First-principles data

r2SCAN predicts that the (110) surface of orthorhombic MnNd2N3 (Immm) has a WF of 3.44 eV.
r2SCAN predicts that orthorhombic HfY4N5 (Immm) (remark: 100% if the elements aren't told apart) has a relative area of the most exposed facet family in the Wulff construction of 66 %.
HSE06 gives orthorhombic VMg2BiO6 (Cmcm) a theoretical E_gap of 4.74 eV.
vdW-DF3-opt2 predicts that zinc blende MgTe has a density ρ of 3.73 g cm⁻³ and a formation energy with respect to competing phases of -421 meV/atom. Experimentally, MgTe (wurtzite, P63mc) has a density of 3.85 g/cm³.
r2SCAN+rVV10, harmonic predicts that K2In2Te3 (C2/m) has a softest optical mode frequency at the Γ point (r2SCAN, negative for an unstable mode) of 43 1/cm, a frequency of the top phonon branch at Γ at the r2SCAN level, ignoring LO-TO splitting of 196 1/cm, a min. cell-doubling phonon freq. (r2SCAN, imaginary as negative) of 24 1/cm, a frequency of the leading phonon instability in r²SCAN (negative, 0 if no mode is unstable) of 0 1/cm, a maximum phonon frequency (r2SCAN) of 196 1/cm and a r2SCAN phonon frequency averaged over all modes of 99 1/cm.
r2SCAN predicts that a neutral O-site vacancy (VO) in trigonal SrGeTeO6 (P312) has a change in net magnetic moment per vacancy of 0.00 Bohr magnetons.
r2SCAN predicts that a dilute Cu solute in HfTa2N (P4/nmm) has a copper heat of solution of 0.63 eV, an enthalpy of dissolution per Cu atom at saturation of 0.70 eV, a ΔV_rel(Cu) of -6.4 Å³ and a heat of solution at saturation minus that from the element of 0.07 eV.
r2SCAN+rVV10 predicts that Bi2WO6 (Aea2) has a density ρ of 9.46 g cm⁻³, a formation energy with respect to competing phases of -49 meV/atom and a cohesive energy (E_coh) of 5.30 eV/atom. Measurements on Bi2WO6 (Pca21) find a density of 9.5 g/cm³.
r2SCAN gives triclinic Ir17MnLa27 (P1) an E_form of -0.68 eV/atom.
r2SCAN gives cubic Al2Hf6N (Fm-3m) a V/N of 18.5 Å^3/atom.
r2SCAN+U predicts that triclinic Mo7CrCa8Ba8F56 (P1) (remark: the magnetic order is undecided) has a magnetic moment of 0.30 μB/atom.
r2SCAN0 gives orthorhombic Sn8MnGe7F48 (Fmmm) an E_form of -2.59 eV/atom.
r2SCAN predicts that cubic InPd2Y (Fm-3m) has a shear modulus of elasticity of 34 GPa and a Young's modulus (Y) of 94 GPa.
rev-vdW-DF2 predicts that orthorhombic BiOS (Cmce) has a density ρ of 7.72 g cm⁻³ and a formation energy with respect to competing phases of 57 meV/atom.
r2SCAN gives the (01-12) surface of alpha-Ga2O3 (R-3c) a surface formation energy of 1.54 J/m2.
r2SCAN gives monoclinic CsC4O3N2H4Br (P2_1/c) a magnetic moment of 0.00 μB/atom.
HSE06 gives trigonal SnMg3Cs2P4 (P-3m1) a theoretical minimum direct band gap of 1.32 eV and a density ρ of 3.46 g cm⁻³.
r2SCAN+rVV10 predicts that TlSnTe2 (P-3m1) has a V/N of 32.6 Å^3/atom.
r2SCAN gives the (01-11) surface of trigonal MnTiAs2 (P-3m1) a WF of 4.15 eV.
an optimally tuned hybrid with spin-orbit coupling gives orthorhombic Ag2GeS3 (Cmc2_1) a theoretical E_gap of 1.91 eV. Measurements on it find an optical gap of 2.04 eV (extrapolated as for an indirect gap, at an unstated temperature, by diffuse reflectance, on a polycrystalline sample).
r2SCANh predicts that monoclinic Cd2MgTe3 (Cc) has a theoretical minimum direct band gap of 2.27 eV, a density ρ of 5.06 g cm⁻³ and a formation energy with respect to competing phases of 3 meV/atom.
r2SCAN gives tetragonal ordered Sr0.5Ca0.5O (I4_1/amd) a compression modulus of 104 GPa.
PBEsol gives the (510) surface of tetragonal Zr3Si (P4_2/n) a WF of 3.62 eV.
r2SCAN gives the (010) surface of orthorhombic SnCdNa2S4 (Pmn2_1) an IP of 5.36 eV.